r²SCAN run on Mo1 N2 Ru1 [P6₃/mmc, No. 194], neutral v_{Mo}, 32-atom cell, chemical potentials of the pure elements finished: defect formation enthalpy ΔH_f = 0.67 eV
Stillinger-Weber (force field) run on Hg3 Se2 Te1 [Imm2, No. 44] finished: mean atomic volume = 29.9 Å³ per atom
SCAN run on Ge2 Se1 Sn1 Te2 [P3m1, No. 156], I_{Te} (3-fold site), substitution level 1/8 finished: computed largest energy gap near the Fermi level = 0.299 eV, computed energy of the lowest unoccupied state relative to the highest occupied state = 0.000 eV
RPBE run on hexagonal close-packed Na, (0001)-oriented surface, 15.5 Å thick finished: work function Φ = 2.83 eV [observed: Na (Im-3m): work function 2.75 eV]
GGA-PBEsol run on Ni1 Pd1 Si2 [Pmc2₁, No. 26] finished: cell parameter a = 3.372 Å, lattice parameter b = 5.842 Å, length of lattice vector c = 5.348 Å, crystal density = 6.976 g/cm3, mean nearest-neighbor separation = 2.327 Å, min. internuclear distance = 2.304 Å
rigid-ion Morse (force field) run on ilmenite-type MgSnO₃, (0001)-oriented surface, 18.8 Å thick finished: surface formation energy = 0.98 J/m^2
RPBE run on Cr2 O6 V1 [P4₂/mnm, No. 136], (001)-oriented surface, 8.6 Å thick finished: work function Φ = 4.26 eV
GGA-PBEsol run on Mo1 P2 [C2/m, No. 12], (100)-oriented surface, 14.7 Å thick finished: work function Φ = 4.63 eV
GGA-PBEsol run on Sn3Ge3N8 [R-3m], In substituting for Ge (4-fold site), 1 in 6 (remark: doubtful) finished: computed largest energy gap near the Fermi level = 0.313 eV
PET-OMat-S+D3(BJ) (machine-learned potential) run on In2PSb [P3m1], (11-20) surface, 6.7 Å film finished: surface formation energy = 0.54 J/m^2
GGA-PBE run on ordered Ta₀.₅Nb₀.₅N [P3̄m1, No. 164], +1.2% biaxial strain in the (0001) plane finished: cell parameter a = 3.011 Å, length of lattice vector c = 11.14 Å
GGA-PBEsol run on HfGeZrTiO8 [I-4] finished: crystal density = 6.884 g/cm3, mean nearest-neighbor separation = 1.867 Å, cell parameter a = 4.899 Å, length of lattice vector c = 10.42 Å, mean bond length at the Hf site for 4-fold coordination = 2.095 Å, mean bond length at the Ge site for 4-fold coordination = 1.777 Å
HSE06@PBE run on As5 Cs3 O9 [P31m, No. 157], neutral v_{O} (2-fold site), supercell of 34 atoms (remark: doubtful) finished: computed largest energy gap near the Fermi level = 2.279 eV
RPBE run on 4H-Ge, (0001)-oriented surface, 20.0 Å slab, dangling bonds saturated with H finished: E_vac − E_VBM = 4.16 eV
GGA-PBE run on BaS2 [Cmmm], (100) surface, 6.5 Å film finished: mean nearest-neighbor separation = 2.646 Å, extent of the slab's atomic coordinates along the surface normal = 4.469 Å, min. internuclear distance = 2.045 Å
GGA-PBE run on hcp Fe [P63/mmc] (remark: doubtful) finished: cell parameter a = 2.460 Å, length of lattice vector c = 3.890 Å, crystal density = 9.100 g/cm3, mean nearest-neighbor separation = 2.408 Å, min. internuclear distance = 2.408 Å [observed: Fe (Fe I, Im-3m): density 7.84 g/cm³]